Calculations on La₅Ge₃ [P6₃/mcm, no. 193] with SCAN yield a cell volume per atom of 30 Å³ per atom.

With DFT-r2SCAN, we obtain for SrHI3O9 [P21/c] a cell volume per atom of 15 Å³ per atom.

Calculations on cadmium telluromolybdate [P-42₁m, no. 113] with revPBE+D3 (remark: D3 may have made this false) yield a cell volume per atom of 14 Å³ per atom. In the lab, it shows a volume of 14.05 Å³/atom (diffraction).

Calculations on Heusler Co₂TiAl with r²SCAN+D4 yield a cell volume per atom of 12 Å³ per atom.

With revPBE+D3, we obtain for Sr₃Cu₂Sc₂O₅S₂ [I4/mmm, no. 139] a cell volume per atom of 15 Å³ per atom. When it is measured, the volume is 15.42 Å³/atom (diffraction).

Calculations on Pt2Al3 [P-3m1] with RPBE yield a cell volume per atom of 17 Å³ per atom.

Calculations on K2CrO4 [Pnma] with revTPSS yield a cell volume per atom of 17 Å³ per atom. Experimentally, it has a volume of 16.84 Å³/atom (diffraction).

Calculations on Li2In2GeS6 [Cc] with DFT (LDA) yield a cell volume per atom of 21 Å³ per atom. Experiment gives Li2In2GeS6 (Cc) a volume of 22.29 Å³/atom (296 K, diffraction).

Calculations on spinel LiTi₂O₄ with DFT (LDA) yield a cell volume per atom of 10 Å³ per atom. Measurements on LiTi2O4 (Fd-3m) find a volume of 10.55 Å³/atom (diffraction).

Calculations on orthorhombic strontium zirconate [Pnma, no. 62] with rVV10 yield a cell volume per atom of 14 Å³ per atom. Measurements on it find a volume of 13.79 Å³/atom (diffraction).

Calculations on C40 TaSi2 [P6422] with optB86b-vdW yield a cell volume per atom of 15 Å³ per atom. As measured, it has a volume of 14.47 Å³/atom (diffraction).

Calculations on full-Heusler LiPd₂Ge with revPBE+D3 yield a cell volume per atom of 13 Å³ per atom.

With vdW-DF2, we obtain for ScRh₃ [Pm-3m, no. 221] a cell volume per atom of 16 Å³ per atom. As measured, it has a volume of 14.83 Å³/atom (diffraction).

With AM05, we obtain for Magnéli phase tetratitanium heptoxide a cell volume per atom of 10 Å³ per atom. Experimentally, it has a volume of 10.57 Å³/atom (diffraction).

With HSEsol, we obtain for mercury indium sulfide [Fd-3m, no. 227] a cell volume per atom of 23 Å³ per atom. Experiment gives it a volume of 22.57 Å³/atom (diffraction).

With r²SCANh, we obtain for orthorhombic zinc germanium nitride [Pna2₁, no. 33] a cell volume per atom of 11 Å³ per atom. Measurements on it find a volume of 11.40 Å³/atom (diffraction).